Calculated properties

1. Sn6V4Nb2Y (space group C222): PET-OMAD-S (machine-learned potential) isotropic aggregate VS 3.108 km/s, Debye temperature (elastic) 384.7 K
2. boron nitride (space group P-6m2), atomically thin sheet, 3L: SCAN CBM depth below vacuum 1.13 eV [lab value: BN (cubic, F-43m): electron affinity -0.3 eV]
3. SiO2, (0001) film, about 9 Å thick: DFT (PBEsol) unit-cell parameter a 4.958 Å, unit cell dimension b 8.588 Å, mean nearest-neighbour distance 1.593 Å, thickness between the outermost atoms 8.154 Å
4. GaIn2PAs2 (space group P3m1), (11-20) surface, thickness t = 6.3 Å: r2SCAN meta-GGA calculated band gap 0.82 eV
5. Si4C3Sn (space group P3m1): GFN1-xTB (tight binding) cell volume per atom 13.9 Å3/atom
6. PdTiSi2 (space group P21/m), (010) surface, thickness t = 5.3 Å: DFT (PBEsol) average DOS within approximately ±0.2 eV of the Fermi level 0.625 states/eV per atom
7. PtCu3 (space group Pm-3m): DFT (PBE) (remark: doubtful) average electron speed at the Fermi level 5.874 10⁵ m/s
8. Cd5MgS3Se3 (space group P3m1), neutral Cd vacancy (site 5 of 5), 36-atom supercell: PW91 (remark: doubtful: the moment doesn't fit the electron count, so bands are partly filled on this k-mesh) calculated largest gap near EF 0.843 eV, calculated electronic gap between occupied and empty levels 0.000 eV
9. GaAlIn3ScY2N8 (space group Cm): r2SCAN meta-GGA (remark: doubtful: it includes the strain energy of another functional's geometry) ΔHf -0.81 eV atom⁻¹
10. BiAsSeTe2 (space group R3m): PBE+D3(BJ) unit-cell parameter a 4.119 Å, length of lattice vector c 28.82 Å, calculated density 7.272 g cm⁻³, mean nearest-neighbour distance 2.918 Å, average spacing between neighboring layers 9.606 Å
11. CoNiSi4 (space group C2/m), (100) surface, 12.3 Å film: r2SCAN meta-GGA average DOS within approximately ±0.2 eV of the Fermi level 0.239 states/eV per atom
12. γ-nickel, (111) surface, thickness t = 10.0 Å: DFT (PBE) (remark: doubtful) total magnetic moment per atom 0.63 μB/atom
13. Ga6TeS2Se3, atomically thin sheet: DFT (PBEsol) (remark: doubtful: the cell and its end members may not have kept one structure) ΔE_mix vs. isostructural 2D Ga2TeSe and 2D Ga2SSe -9.738 meV atom⁻¹
14. Sn8AuPt (space group C222): WC average DOS within approximately ±0.2 eV of the Fermi level 0.388 states/eV per atom
15. ZnHg4CdSe3Te3 (space group Cm): Stillinger-Weber (force field) Voigt–Reuss–Hill shear modulus 19.08 GPa, VRH Young's modulus 50.77 GPa, maximum phonon frequency at Γ (simulation cell) 283.6 1/cm, alloy formation enthalpy from the Cm parent compounds Cd5ZnSe3Te3 and Hg5ZnSe3Te3 -5.537 meV atom⁻¹, polycrystalline Poisson's ratio ν (Hill average) 0.331, longitudinal acoustic velocity (polycrystalline average) 3.188 km/s
16. CrVP2 (space group Imm2), (010) surface, 9.4 Å film: DFT (PBE) (remark: doubtful) mean nearest-neighbour distance 2.317 Å, slab thickness between the outermost nuclei 8.076 Å, shortest interatomic distance d_min 2.246 Å
17. W3NbC4 (space group Pm-3m): PET-MAD-S 1.6 (machine-learned potential) Voigt–Reuss–Hill shear modulus 126.3 GPa, VRH Young's modulus 334.9 GPa, maximum phonon frequency at Γ (simulation cell) 550.2 1/cm
18. MoPBr (space group P63mc): PBE+D3(BJ) cell volume per atom 18.3 Å3/atom
19. WSSe (space group Cm), atomically thin sheet, 3L: r2SCAN+D3(BJ) energy of cleavage 0.47 J m⁻²
20. Al6AsP3Sb2 (space group C2): PBE0 calculated band gap 2.27 eV
21. GaScO3 (space group P63/mmc): DFT (PBEsol) cell volume per atom 11.0 Å3/atom
22. TiGe3O8 (space group C2/m), O-site N (site 2 of 3), 4.17% N-doped: PBE+U total magnetization of the cell 1 Bohr magnetons, highest spin magnetic moment among all atomic sites 0.577 Bohr magnetons
23. Ga3P2As (space group I-4m2), (100) surface, thickness t = 5.8 Å: DFT (PBEsol) CBM depth below vacuum 5.02 eV
24. rutile titanium(IV) oxide, (100) surface, thickness t = 9.2 Å: DFT (PBEsol) CBM depth below vacuum 5.24 eV [lab value: TiO2 (rutile, P42/mnm): electron affinity 3.9 eV (approximate)]
25. Hf3ZrMoWN6 (space group R3), neutral Hf vacancy (site 2 of 3), 48-atom cell, from the pure elements: DFT (PBEsol) (remark: doubtful: the cell's symmetry or starting geometry may have kept it from a lower structure) defect formation enthalpy ΔHf 2.33 eV
26. SnSTe (space group P3m1): PBE+D3(BJ) average DOS within approximately ±0.4 eV of the Fermi level 0.376 states/eV per atom
27. In5P3As2 (space group Imm2), (100) surface, thickness t = 4.3 Å: DFT (PBE) calculated smallest direct gap 1.712 eV [lab value: In5P3As2 (alloy, F-43m): band gap 0.93 eV (film, 4 K, photoluminescence)]
28. MgCd2SeTe2 (space group P3m1), neutral Te vacancy (next to 4 Cd), 24-atom cell, from the pure elements: PET-OMat-S+D3(BJ) (machine-learned potential) defect formation enthalpy ΔHf 2.38 eV
29. 4H-SnS2 (space group P63mc): r2SCAN+D3(BJ) cell volume per atom 23.0 Å3/atom
30. rhodium monogermanide (space group Pnma), (001) surface, thickness t = 16.1 Å: r2SCAN+SOC work function Φ 4.66 eV
31. FeSi-type AlPt, (001) surface, thickness t = 12.2 Å: r2SCAN meta-GGA average DOS within approximately ±0.2 eV of the Fermi level 0.223 states/eV per atom
32. AuBe (space group P213): DFT (PBEsol) unit-cell parameter a 4.658 Å, calculated density 13.54 g cm⁻³, mean nearest-neighbour distance 2.479 Å, shortest interatomic distance d_min 2.479 Å [lab value: a = 4.67 Å (β, FeSi type (B20))]